Calculated properties

Within GGA-PBEsol, rhombohedral MoTiN2 (R3m) (remark: doubtful) is found to have an unscreened plasma frequency along c of 1.764 eV and a c-axis resistivity–mean free path product of 42.22 10⁻¹⁶ Ω m². anti-CdI2-type Ta2C (at 9 gigapascals) was studied in GGA-PBEsol (remark: doubtful), where its unscreened plasma frequency along c equals 3.909 eV. WC-type NbN was studied in LDA (remark: doubtful), where its unscreened plasma frequency along c equals 1.597 eV. Experiment gives NbN (Fm-3m) a plasma energy of 9.15 eV (film, Drude-Lorentz fit to a published dielectric function). Within GGA-PBEsol, Pt2Al3 (P-3m1) (-3% biaxial strain in the (0001) plane) (remark: doubtful) is found to have an unscreened plasma frequency along c of 4.423 eV. trigonal HfWCN (P3m1) was studied in GGA-PBEsol (remark: doubtful), where its unscreened plasma frequency along c equals 1.378 eV and its c-axis resistivity–mean free path product equals 113.7 10⁻¹⁶ Ω m². Within GGA-PBE, rock-salt YSe (+2% isotropic strain within the (001) plane) is found to have an unscreened plasma frequency along c of 6.235 eV, a direction-averaged ρλ of 11.07 10⁻¹⁶ Ω m², a ρ0λ within the basal plane of 11.26 10⁻¹⁶ Ω m² and a c-axis resistivity–mean free path product of 10.72 10⁻¹⁶ Ω m². Within GGA-PBEsol, tetragonal MgAlSi (P4/nmm) (in the unit cell of NaAlSi) (remark: doubtful) is found to have an unscreened plasma frequency along c of 5.402 eV.